Calculated properties

1. ordered InSbSe0.5Te2.5 (Cm), neutral point defect Te_In (6-fold site), cell size N_atoms = 30: rVV10 density of states within about 0.4 eV of the Fermi level 0.319 states/eV per atom
2. InAlS2 (Ima2), (010) surface, 13.5 Å film: HISS computed smallest direct gap 1.915 eV
3. TaS2 (R-3m), W substituting for Ta, 1 in 8: rVV10 density of states within about 0.4 eV of the Fermi level 0.491 states/eV per atom
4. La2YPt2 intermetallic (P4/mbm), neutral point defect La_i, cell size N_atoms = 30: r²SCAN largest shift of a host atom 0.704 Å
5. ordered W0.25Mo0.75Ru3 (P-6m2), neutral point defect W_Ru (next to 2 Mo, 8 Ru and 2 W), 48-atom simulation cell, with respect to the elemental phases: PBEsol formation energy 0.53 eV
6. Sr2SnO4 (P42/ncm), Br substituting for O (site 3 of 3), 1 in 16: HLE17 computed widest gap near the Fermi level 2.182 eV, computed gap between filled and empty levels 0.000 eV; vs measured: undoped Sr2SnO4 (Cmce): optical gap = 4.6 eV (roughly, at an unstated temperature, by optical absorption)
7. calcium iridium germanide CaIr2Ge2 (I4/mmm), neutral point defect Ar_i, 25-atom simulation cell, with respect to the elemental phases: r2SCAN+SOC (remark: doubtful: it includes the strain energy of another functional's geometry) formation energy 7.13 eV
8. ordered ScGa2Al0.5In0.5O6 (C2): LDA (remark: doubtful: it includes the strain energy of another functional's geometry) energy of mixing from ScGa2AlO6 and ScGa2InO6 in the C2/c structure 15.28 meV/atom
9. lithium scandium iridium antimonide LiScIrSb (F-43m), (110) slab, d_slab = 4.5 Å: r²SCAN computed band gap 0.00 eV
10. Ge3SeTe2 (P3m1): PBEsol formation energy -0.15 eV per atom
11. strontium tungsten oxide (Cmc21), (110) slab, d_slab = 11.2 Å: optB88-vdW (remark: doubtful: it includes the strain energy of another functional's geometry) surface energy 0.83 J/m²
12. La5AgPb3 intermetallic (P63/mcm): r2SCAN+SOC density of states within about 0.4 eV of the Fermi level 0.933 states/eV per atom
13. ordered W0.2Mo0.8S1.6Se0.4 (Cm), point defect P_S (site 4 of 8), on 1 of 24 sublattice sites: r2SCAN+rVV10 lattice constant a 5.556 Å, lattice constant b 3.208 Å, lattice constant c 30.99 Å, mean distance from the doped site to its 3 nearest neighbours 2.421 Å, change in volume per atom -0.898 %
14. HfRh4Zn2Ga intermetallic (P4/mmm), neutral point defect Hf_Rh, cell size N_atoms = 32: r²SCAN density of states within about 0.4 eV of the Fermi level 0.275 states/eV per atom
15. potassium copper sulfide KCuS (Pnma), point defect Cd_Cu, on 1 of 8 sublattice sites: PBEsol substitution energy 1.25 eV
16. ordered HfS0.5Se1.5 (Pmn21), nanosheet, layer count 1: HSE06+D3 electron effective mass 0.35 electron masses